Calculated properties

| crystal | space group | system | theory | remark | result | experiment |
|---|---|---|---|---|---|---|
| AlIn3P3Sb | Amm2 | - | DFT-HSE06 | - | calculated maximum bandgap in the neighbourhood of the Fermi energy 0.896 eV; calculated occupied-unoccupied gap 0.896 eV | - |
| CuGaW2O8 | P2 | neutral O vacancy (site 2 of 4), 24-atom cell | DFT-PBEsol | - | calculated maximum bandgap in the neighbourhood of the Fermi energy 0.687 eV; calculated occupied-unoccupied gap 0.687 eV | - |
| CoSiV | F-43m | point defect Ge_{Si}, 1-in-8 replacement | DFT-PBE | - | calculated maximum bandgap in the neighbourhood of the Fermi energy 0.565 eV; calculated occupied-unoccupied gap 0.565 eV | - |
| BiCrO3 | R32 | point defect V_{Bi}^×, supercell of 30 atoms | DFT-PBE | - | calculated maximum bandgap in the neighbourhood of the Fermi energy 0.534 eV; calculated occupied-unoccupied gap 0.000 eV | undoped BiCrO3 (monoclinic distorted perovskite, C2/c): band gap = 1.4 eV (powder, soft X-ray emission and absorption) |
| AsIn3P2 | P3m1 | - | DFT-HSE06 | - | calculated maximum bandgap in the neighbourhood of the Fermi energy 1.048 eV; calculated occupied-unoccupied gap 1.048 eV | - |
| BiBrCdS2 | C2/m | - | PBE0@PBE | - | calculated maximum bandgap in the neighbourhood of the Fermi energy 3.245 eV; calculated occupied-unoccupied gap 3.245 eV | - |
| Al5BP6 | Cm | - | r²SCAN0 | - | calculated maximum bandgap in the neighbourhood of the Fermi energy 2.813 eV; calculated occupied-unoccupied gap 2.813 eV | - |
| alpha-quartz BeF2 | P3121 | S substituting for F, 1 in 18 | HSE06@PBE | - | calculated maximum bandgap in the neighbourhood of the Fermi energy 4.289 eV; calculated occupied-unoccupied gap 2.613 eV; total spin moment m_s of the cell 1 Bohr magnetons; largest on-site spin moment 0.477 Bohr magnetons | - |
| Ga5AlP3As3 | P1 | neutral P vacancy (site 2 of 3), 36-atom cell | r²SCAN+rVV10 | - | calculated maximum bandgap in the neighbourhood of the Fermi energy 0.407 eV; calculated occupied-unoccupied gap 0.000 eV | - |
| N4OSTi4 | Cm | point defect C_{N} (site 1 of 2), 1-in-12 replacement | HSE06+D3(BJ) | doubtful | calculated maximum bandgap in the neighbourhood of the Fermi energy 1.593 eV | - |
| AlN2Sc | P3m1 | point defect C_{N} (site 2 of 6), 1-in-18 replacement | DFT-HSE06 | - | calculated maximum bandgap in the neighbourhood of the Fermi energy 2.203 eV; calculated occupied-unoccupied gap 0.000 eV; total spin moment m_s of the cell 1 Bohr magnetons; largest on-site spin moment 0.399 Bohr magnetons | - |
| α-quartz O2Si | P3121 | point defect N_{O}, 5.56% N doping | DFT (LDA) | - | calculated maximum bandgap in the neighbourhood of the Fermi energy 4.225 eV; calculated occupied-unoccupied gap 0.427 eV | undoped O2Si (quartz, P3121): band gap = 9.0 eV (approximate) |
| Pb3SSeTe | P3m1 | point defect S_{Se}^×, supercell of 24 atoms | HSE06@PBE | - | calculated maximum bandgap in the neighbourhood of the Fermi energy 0.900 eV; calculated occupied-unoccupied gap 0.900 eV | - |
| Al5GaN6 | Cm | point defect O_{N} (site 2 of 6), 1-in-18 replacement | DFT-PBEsol | - | calculated maximum bandgap in the neighbourhood of the Fermi energy 3.236 eV; calculated occupied-unoccupied gap 0.000 eV | - |
| fergusonite NbO4Y | C2/c | point defect V_{Y}^×, supercell of 24 atoms | HSE06+D3(BJ)-ATM | - | calculated maximum bandgap in the neighbourhood of the Fermi energy 2.255 eV; calculated occupied-unoccupied gap 1.346 eV; total spin moment m_s of the cell 3 Bohr magnetons; largest on-site spin moment 0.644 Bohr magnetons | undoped NbO4Y (C2/c): optical gap = 4.3 eV (luminescence excitation spectrum) |
| α-CsHF2 | I4/mcm | - | PBEsol0 | - | calculated maximum bandgap in the neighbourhood of the Fermi energy 9.330 eV; calculated occupied-unoccupied gap 9.330 eV | - |
| ZrTi3O8 | C222 | neutral O vacancy (site 1 of 3), 36-atom cell | optB88-vdW | doubtful: the moment doesn't fit the electron count, so bands are partly filled on this k-mesh | calculated maximum bandgap in the neighbourhood of the Fermi energy 2.759 eV; calculated occupied-unoccupied gap 0.000 eV | - |
| In4SSe3 | P3m1 | - | PBE+D3(BJ) | - | calculated maximum bandgap in the neighbourhood of the Fermi energy 0.395 eV; calculated occupied-unoccupied gap 0.395 eV | - |
| CZr | P63mc | point defect Sn_{Zr} (site 1 of 3), 1-in-18 replacement | HSE06@PBE | - | calculated maximum bandgap in the neighbourhood of the Fermi energy 1.355 eV; calculated occupied-unoccupied gap 1.355 eV | - |
| S3Sb4Se3 | Pm | point defect V_{S}^× (site 2 of 6), supercell of 40 atoms | r²SCAN+rVV10 | - | calculated maximum bandgap in the neighbourhood of the Fermi energy 0.983 eV; calculated occupied-unoccupied gap 0.983 eV | S3Sb4Se3 (alloy, Pnma): band gap = 1.33 eV (nanostructure, optical absorption) |
| InN4Sc3 | C2/m | point defect Al_{In}, 1-in-6 replacement | DFT-PBE | - | calculated maximum bandgap in the neighbourhood of the Fermi energy 0.782 eV; calculated occupied-unoccupied gap 0.782 eV | - |
| inverse spinel Ga2MgO4 | Imma | point defect V_{Ga}^× (4-fold site), supercell of 28 atoms | vdW-DF2 | - | calculated maximum bandgap in the neighbourhood of the Fermi energy 1.894 eV; calculated occupied-unoccupied gap 0.000 eV | - |
| MoSSe | - | point defect P_{S} in a sheet, 25% P doping | DFT-r2SCAN | - | calculated maximum bandgap in the neighbourhood of the Fermi energy 1.306 eV; calculated occupied-unoccupied gap 0.000 eV | - |
| Cd2SeTe | P-4m2 | point defect Cl_{Se}, 1-in-8 replacement | DFT-PBE | - | calculated maximum bandgap in the neighbourhood of the Fermi energy 0.412 eV; calculated occupied-unoccupied gap 0.000 eV | - |